MACE-MPA-0 (machine-learned potential) gives tetragonal Mo2N (-0.75% uniaxial deformation along [100]) a volume of 12.3 Å³/atom. When unstrained Mo2N (I41/amd) is measured, the volume is 11.76 Å³/atom (diffraction).
DFT (PBEsol) predicts that SnGeSiSe6 (space group P2) (+0.8% biaxial strain in the (100) plane) has a volume of 35.5 Å³/atom.
DFT (PBEsol) predicts that Mn2NCl (space group P-4m2) has a volume of 14.2 Å³/atom.
PBE+D3(BJ) predicts that Hg3Bi2S2Cl8 (space group C2/m) has a volume of 26.8 Å³/atom. As measured, it has a volume of 26.40 Å³/atom (293 K, diffraction).
DFT (PBEsol) gives MnFeCo3Ni3 (space group R-3m) (+0.75% equibiaxial strain in (0001)) a volume of 10.8 Å³/atom.
DFT (PBE) predicts that FePd6Au (space group P4/mmm) has a volume of 15.3 Å³/atom.
DFT (r2SCAN) gives Y3ScCu4 (space group Im-3m) (+3% biaxial strain in the (001) plane) a volume of 20.5 Å³/atom.
LAK predicts that AuCoAs2 (space group P-3m1) has a volume of 17.5 Å³/atom.